When unstrained CdS (P63mc) is measured, the band gap is 2.5 eV. DD-RSH-CAM gives rock-salt CdS [Fm-3m] (+3% uniaxial deformation along [001]) a calculated Eg^dir of 2.651 eV.

HSE06 hybrid DFT gives magnesium tin oxide (MgSnO3) [P21/m] (-0.8% uniaxial deformation along [010]) a calculated Eg^dir of 4.246 eV, an E(ε) − E(0) of 0.597 meV per atom and a uniaxial stress (tension positive) of -1.843 GPa.

Experimentally, AlAs (F-43m) has a smallest direct gap of 3.13 eV (Γ point). GW (G₀W₀@r2SCAN) predicts that B3 AlAs has a calculated Eg^dir of 3.247 eV.

HSE06 hybrid DFT predicts that ordered Ba2CuAs0.5P0.5 [P2/m] (in the unit cell of Ba4Au2AsP) has a calculated Eg^dir of 1.199 eV.

r2SCAN meta-GGA gives TlHF2 [R-3m] (-0.5% uniaxial deformation along [0001]) a calculated Eg^dir of 4.728 eV.

LDA (VWN) predicts that ordered Sr0.5Ca0.5O [R-3m] (-3% (11-20) biaxial strain) has a calculated Eg^dir of 3.323 eV.

HSE06 hybrid DFT gives T2-MgAl2C2 [P-3m1] a calculated Eg^dir of 3.877 eV.

DD-RSH-CAM predicts that Al3PAsSb [C2221] (at a pressure of 3 GPa) has a calculated Eg^dir of 1.777 eV.